PBEsol gives tetragonal CeSi$_{2}$ (space group I4$_{1}$/amd) a density of 5.661 g/cm^3, an average nearest-neighbour interatomic distance of 2.590 Å, a lattice parameter along the a axis of 4.045 Å, a c-axis lattice parameter of 14.08 Å and an average Ce-site bond length (12 nearest neighbors) of 3.093 Å. Experimentally, CeSi2 (I41/amd) has a density of 5.41 g/cm³ and a = 4.156, c = 13.84 Å (diffraction).

r2SCAN predicts that orthorhombic Cu$_{3}$SbSe$_{4}$ (space group Amm2) has a density of 5.993 g/cm^3 and an average nearest-neighbour interatomic distance of 2.426 Å. In experiments on Cu3SbSe4 (I-42m), the density is 6 g/cm³ (298 K, pycnometric).

r2SCAN gives Sr2BaAsPO8 (space group R3m) a density of 5.006 g/cm^3, an average nearest-neighbour interatomic distance of 1.843 Å, a lattice parameter along the a axis of 5.552 Å, a c-axis lattice parameter of 20.37 Å and an average Ba-site bond length (6 nearest neighbors) of 2.699 Å.

PBEsol predicts that rhombohedral Co$_{2}$AgAl$_{4}$ (space group R$\bar{3}$m) (spins alternating (11-20) planes) has a density of 5.767 g/cm^3 and an average nearest-neighbour interatomic distance of 2.472 Å.

r2SCAN gives trigonal TaTiPtAl$_{3}$ (space group P$\bar{3}$m1) (P-3m1 order with 62% unlike pairs) a density of 9.047 g/cm^3, an average nearest-neighbour interatomic distance of 2.632 Å, a lattice parameter along the a axis of 5.158 Å and a c-axis lattice parameter of 16.09 Å.

HSE06 gives NaBaTiBiO6 (space group F-43m) a density of 6.509 g/cm^3, an average nearest-neighbour interatomic distance of 2.147 Å, a lattice parameter along the a axis of 8.060 Å and an average Ba-site bond length (12 nearest neighbors) of 2.850 Å.

r2SCAN gives hexagonal La$_{2}$AuAgSi$_{2}$ (space group P$\bar{6}$m2) a density of 7.525 g/cm^3, an average nearest-neighbour interatomic distance of 2.796 Å, a lattice parameter along the a axis of 4.415 Å, a c-axis lattice parameter of 8.351 Å and an average Ag-site bond length (3 nearest neighbors) of 2.549 Å.

PBEsol predicts that rhombohedral Fe$_{2}$Co$_{2}$Ga (space group R$\bar{3}$m) has a density of 8.900 g/cm^3, an average nearest-neighbour interatomic distance of 2.414 Å, a lattice parameter along the a axis of 3.957 Å, a c-axis lattice parameter of 12.35 Å and an average Ga-site bond length (14 nearest neighbors) of 2.600 Å.

PBEsol predicts that tetragonal Pd$_{8}$Al (space group I4/mmm) has a density of 11.23 g/cm^3, an average nearest-neighbour interatomic distance of 2.698 Å, a lattice parameter along the a axis of 8.194 Å, a c-axis lattice parameter of 3.869 Å and an average Pd-site bond length (12 nearest neighbors) of 2.736 Å.

PBEsol predicts that MnCuGa2 (space group P4/mmm) has a density of 8.284 g/cm^3, an average nearest-neighbour interatomic distance of 2.601 Å, a lattice parameter along the a axis of 2.684 Å, a c-axis lattice parameter of 7.180 Å and an average Cu-site bond length (12 nearest neighbors) of 2.650 Å.

r²SCAN+D3(BJ) predicts that trigonal TiZr$_{3}$S$_{4}$Se$_{4}$ (space group P3m1) has a density of 4.551 g/cm^3, an average nearest-neighbour interatomic distance of 2.588 Å, a lattice parameter along the a axis of 3.579 Å, a c-axis lattice parameter of 25.19 Å and an average Zr-site bond length (6 nearest neighbors) of 2.631 Å.

PBEsol gives trigonal Hg$_{2}$MgSSe$_{2}$ (space group P$\bar{3}$m1) a density of 7.969 g/cm^3, an average nearest-neighbour interatomic distance of 2.740 Å, a lattice parameter along the a axis of 3.930 Å, a c-axis lattice parameter of 9.587 Å and an average Hg-site bond length (6 nearest neighbors) of 2.797 Å.

r2SCAN gives orthorhombic AuCuPdSn (space group Ama2) a density of 12.28 g/cm^3, an average nearest-neighbour interatomic distance of 2.693 Å, a lattice parameter along the a axis of 4.604 Å, a length of lattice vector b of 9.937 Å, a c-axis lattice parameter of 5.740 Å and an average Pd-site bond length (12 nearest neighbors) of 2.860 Å.

r²SCAN+D3(BJ) gives trigonal Re$_{3}$S$_{5}$Se (space group P3m1) a density of 7.925 g/cm^3, an average nearest-neighbour interatomic distance of 2.398 Å, a lattice parameter along the a axis of 3.299 Å, a c-axis lattice parameter of 17.74 Å and an average Re-site bond length (6 nearest neighbors) of 2.406 Å.

r²SCAN+rVV10 gives trigonal HfPtS$_{4}$ (space group P$\bar{3}$m1) a density of 6.742 g/cm^3, an average nearest-neighbour interatomic distance of 2.462 Å, a lattice parameter along the a axis of 3.579 Å, a c-axis lattice parameter of 11.14 Å and an average Hf-site bond length (6 nearest neighbors) of 2.528 Å.

r2SCAN gives trigonal Sn$_{7}$Pb$_{7}$Si$_{2}$ (space group P3m1) a density of 6.765 g/cm^3, an average nearest-neighbour interatomic distance of 2.819 Å, a lattice parameter along the a axis of 4.635 Å, a c-axis lattice parameter of 30.84 Å and an average Pb-site bond length (4 nearest neighbors) of 2.892 Å.